First-principles data

Mn2ScO5 (Cmcm) by r2SCAN -> highest magnetic moment on any atom 2.90 μ_B, saturation magnetisation μ_0M_s 0.00 T, abs(P(E_F)) 0.00 %, magnetic energy difference ΔE = E_other − E_FM (lowest-energy other order) -39 meV per magnetic atom
Mg2VSbO6 (No. 146) by r2SCAN+U -> highest magnetic moment on any atom 1.53 μ_B, saturation magnetisation μ_0M_s 0.00 T, magnetic energy difference ΔE = E_other − E_FM (lowest-energy other order) -2 meV per magnetic atom
ferrous oxide (No. 15) by HSE06 -> highest magnetic moment on any atom 3.39 μ_B, saturation magnetisation μ_0M_s 0.00 T, magnetic energy difference ΔE = E_other − E_FM (lowest-energy other order) -47 meV per magnetic atom [measured: FeO (Fm-3m): ordered moment 4.03 μB (for Fe, for the composition Fe₀.₉₉O, at 8 K, by neutron diffraction, on a powder)]
Co7Ir (No. 225) by r2SCAN -> highest magnetic moment on any atom 2.02 μ_B, saturation magnetisation μ_0M_s 1.81 T, abs(P(E_F)) 49 %, magnetic energy difference ΔE = E_other − E_FM (lowest-energy other order) 141 meV per magnetic atom
Rh2O3(II)-type iron sesquioxide by r2SCAN+U -> highest magnetic moment on any atom 3.90 μ_B, saturation magnetisation μ_0M_s 0.00 T, magnetic energy difference ΔE = E_other − E_FM (lowest-energy other order) -215 meV per magnetic atom [measured: Fe2O3 (maghemite (gamma)): saturation magnetisation 0.478 T; Fe2O3 (α, corundum, R-3c): ordered moment 5 μB (for Fe, approximate, neutron diffraction)]
YTiP (No. 129) by r2SCAN -> highest magnetic moment on any atom 0.18 μ_B, saturation magnetisation μ_0M_s 0.11 T, abs(P(E_F)) 5 %, magnetic energy difference ΔE = E_other − E_FM (lowest-energy other order) 7 meV per magnetic atom
Fe2SnS4 (No. 62) by r2SCAN -> highest magnetic moment on any atom 3.40 μ_B, saturation magnetisation μ_0M_s 0.00 T, magnetic energy difference ΔE = E_other − E_FM (lowest-energy other order) -74 meV per magnetic atom
Lu2Co12P7 (No. 174) by r2SCAN -> highest magnetic moment on any atom 1.23 μ_B, saturation magnetisation μ_0M_s 0.30 T, abs(P(E_F)) 26 %, magnetic energy difference ΔE = E_other − E_FM (lowest-energy other order) 11 meV per magnetic atom [measured: saturation moment per atom 0.19 μB]
Sr2FeTaO6 (P21/c) by r2SCAN+U -> highest magnetic moment on any atom 4.03 μ_B, saturation magnetisation μ_0M_s 0.00 T, magnetic energy difference ΔE = E_other − E_FM (lowest-energy other order) -23 meV per magnetic atom
BaNbS3 (Pm-3m) by r2SCAN -> highest magnetic moment on any atom 0.09 μ_B, saturation magnetisation μ_0M_s 0.02 T, abs(P(E_F)) 4 %
TiCoGa (No. 189) by r2SCAN (remark: the magnetic order is undecided) -> highest magnetic moment on any atom 0.93 μ_B, saturation magnetisation μ_0M_s 0.03 T, abs(P(E_F)) 12 %, magnetic energy difference ΔE = E_other − E_FM (lowest-energy other order) -15 meV per magnetic atom
Ca4MnTiO8 (Cmmm) by r2SCAN+U -> highest magnetic moment on any atom 2.48 μ_B, saturation magnetisation μ_0M_s 0.00 T, magnetic energy difference ΔE = E_other − E_FM (lowest-energy other order) -11 meV per magnetic atom
Sc12MgCo5 (No. 71) by r2SCAN (remark: the magnetic order is undecided) -> highest magnetic moment on any atom 1.33 μ_B, saturation magnetisation μ_0M_s 0.00 T, abs(P(E_F)) 0.00 %, magnetic energy difference ΔE = E_other − E_FM (lowest-energy other order) -2 meV per magnetic atom
Ni2Se (No. 63) by r2SCAN (remark: the magnetic order is undecided) -> highest magnetic moment on any atom 0.57 μ_B, saturation magnetisation μ_0M_s 0.00 T, abs(P(E_F)) 0.00 %, magnetic energy difference ΔE = E_other − E_FM (lowest-energy other order) -1 meV per magnetic atom
GdZnSn (P63/mmc) by r2SCAN -> highest magnetic moment on any atom 7.12 μ_B, saturation magnetisation μ_0M_s 0.00 T, abs(P(E_F)) 0.00 %, magnetic energy difference ΔE = E_other − E_FM (lowest-energy other order) -8 meV per magnetic atom
NbMn2Ni9 (No. 123) by r2SCAN (remark: the magnetic order is undecided) -> highest magnetic moment on any atom 3.56 μ_B, saturation magnetisation μ_0M_s 0.94 T, abs(P(E_F)) 38 %, magnetic energy difference ΔE = E_other − E_FM (lowest-energy other order) 3 meV per magnetic atom
Gd2PtAl6Si4 (R-3m) by r2SCAN (remark: the magnetic order is undecided) -> highest magnetic moment on any atom 7.06 μ_B, saturation magnetisation μ_0M_s 0.65 T, abs(P(E_F)) 7 %, magnetic energy difference ΔE = E_other − E_FM (lowest-energy other order) 1 meV per magnetic atom
perovskite potassium vanadium trifluoride (No. 221) by r2SCAN -> highest magnetic moment on any atom 2.24 μ_B, saturation magnetisation μ_0M_s 0.00 T, magnetic energy difference ΔE = E_other − E_FM (lowest-energy other order) -47 meV per magnetic atom
Co4NiCd5 (P4/mmm) by r2SCAN (remark: the magnetic order is undecided) -> highest magnetic moment on any atom 1.84 μ_B, saturation magnetisation μ_0M_s 0.00 T, abs(P(E_F)) 0.00 %, magnetic energy difference ΔE = E_other − E_FM (lowest-energy other order) -10 meV per magnetic atom
Han purple (BaCuSi2O6) (No. 139) by r2SCAN -> highest magnetic moment on any atom 0.67 μ_B, saturation magnetisation μ_0M_s 0.00 T, magnetic energy difference ΔE = E_other − E_FM (lowest-energy other order) -7 meV per magnetic atom
NaSr3RuO6 (No. 167) by r2SCAN -> highest magnetic moment on any atom 1.58 μ_B, saturation magnetisation μ_0M_s 0.00 T, magnetic energy difference ΔE = E_other − E_FM (lowest-energy other order) -21 meV per magnetic atom
Co5GaB2 (No. 71) by r2SCAN -> highest magnetic moment on any atom 1.81 μ_B, saturation magnetisation μ_0M_s 0.89 T, abs(P(E_F)) 35 %, magnetic energy difference ΔE = E_other − E_FM (lowest-energy other order) 11 meV per magnetic atom
NaGdTiO4 (No. 57) by r2SCAN -> highest magnetic moment on any atom 6.83 μ_B, saturation magnetisation μ_0M_s 0.00 T, magnetic energy difference ΔE = E_other − E_FM (lowest-energy other order) -3 meV per magnetic atom
Ba(VO)2(PO4)2 (No. 14) by r2SCAN+U -> highest magnetic moment on any atom 0.72 μ_B, saturation magnetisation μ_0M_s 0.00 T, magnetic energy difference ΔE = E_other − E_FM (lowest-energy other order) -2 meV per magnetic atom